- In4NPAs2 (space group R3m): PBEsol mean atomic volume 24.1 Å³/atom
- CuSn4 (space group Ccce), uniaxial [010] strain of -3%: PBEsol mean atomic volume 23.2 Å³/atom
- GaAlSb2 (space group R3m): PBEsol mean atomic volume 28.9 Å³/atom
- CdZn5S6 (space group Cm): PET-OMat-S (machine-learned potential) mean atomic volume 21.1 Å³/atom
- Ti3SiS8 (space group C2/m): PBEsol mean atomic volume 17.7 Å³/atom
- Cd2SeTe (space group P4/mmm), at p = 1.5 GPa: PBEsol mean atomic volume 24.0 Å³/atom
- GeSiO4 (space group Cmmm), uniaxial [100] strain of +1%: PBE mean atomic volume 8.9 Å³/atom
- Ga4Te2SeS (space group P3m1): LDA mean atomic volume 25.7 Å³/atom
- MgAl2S2Se2 (space group R-3m), (0001)-plane biaxial strain: -2.4%: MACE-MPA-0+D3(BJ) (machine-learned potential) mean atomic volume 21.4 Å³/atom
- rocksalt cerium monoantimonide: SevenNet-0 (machine-learned potential) mean atomic volume 32.4 Å³/atom
- Pt2PdCoSi4 (space group Pm): PBEsol mean atomic volume 13.9 Å³/atom
- rocksalt yttrium monoantimonide (space group Fm-3m), at p = 4 GPa: PET-OMAD-S (machine-learned potential) mean atomic volume 27.0 Å³/atom; vs measured: YSb (Fm-3m) at ambient pressure: volume = 29.28 Å³/atom (diffraction)
- MnNiF4 (space group Cmmm), (001)-plane biaxial strain: +1%: PBEsol mean atomic volume 11.9 Å³/atom
- In4PN3 (space group P-43m): r2SCAN mean atomic volume 17.9 Å³/atom
- V2Se8I (space group I422): PET-OMat-S (machine-learned potential) mean atomic volume 27.4 Å³/atom
- Al3AsSb2 (space group P3m1): LDA mean atomic volume 26.3 Å³/atom
- NbBi (space group I41md), (001)-plane biaxial strain: -0.8%: PET-MAD-S 1.6 (machine-learned potential) mean atomic volume 22.9 Å³/atom
- manganous sulfide (space group P63/mmc): PBE mean atomic volume 16.1 Å³/atom; vs measured: MnS (F-43m): volume = 21.95 Å³/atom (diffraction)
- TiSi3O8 (space group C2): MACE-MPA-0+D3(BJ) (machine-learned potential) mean atomic volume 16.1 Å³/atom
- CeHf3Si4 (space group Pm), uniaxial [100] strain of +1%: SevenNet-l3i5 (machine-learned potential) mean atomic volume 18.5 Å³/atom
- AuCuSn8 (space group C222), uniaxial [100] strain of +2%: PBEsol mean atomic volume 24.3 Å³/atom
- elemental selenium (space group C2/m), at p = 1.5 GPa: PBE+D3(BJ) mean atomic volume 21.6 Å³/atom; vs measured: Se (P21/c) at ambient pressure: volume = 30.13 Å³/atom (diffraction)
- ZrVW (space group Imma), (001)-plane biaxial strain: -1%: PBEsol mean atomic volume 16.9 Å³/atom
- lithium metaniobate (space group C2/m): PW91 mean atomic volume 12.5 Å³/atom; vs measured: LiNbO3 (R3c): volume = 10.62 Å³/atom (300 K, diffraction)
- SiGe (space group P63/mmc): PET-OMat-S (machine-learned potential) mean atomic volume 18.4 Å³/atom
- hcp Pd (space group P63/mmc): GFN1-xTB (tight binding) mean atomic volume 15.9 Å³/atom; vs measured: Pd (Fm-3m): volume = 14.71 Å³/atom (diffraction)
- PtCu5Sn6 (space group C2/m), (001)-plane biaxial strain: +1%: PBEsol mean atomic volume 18.8 Å³/atom
- L12 NiPt3 (space group Pm-3m): r2SCAN mean atomic volume 14.3 Å³/atom
- SnSi3Ge4 (space group Amm2), at p = 3 GPa: PET-MAD-S 1.6 (machine-learned potential) mean atomic volume 22.2 Å³/atom
- HfZr2GeO8 (space group I-4), (001)-plane biaxial strain: +0.5%: MACE-MPA-0 (machine-learned potential) mean atomic volume 11.3 Å³/atom
- BST 50/50 (space group Imm2): PBEsol mean atomic volume 12.3 Å³/atom
- hexagonal gadolinium sesquioxide: PBEsol mean atomic volume 13.9 Å³/atom; vs measured: Gd2O3 (Ia-3): volume = 15.80 Å³/atom (293 K, diffraction)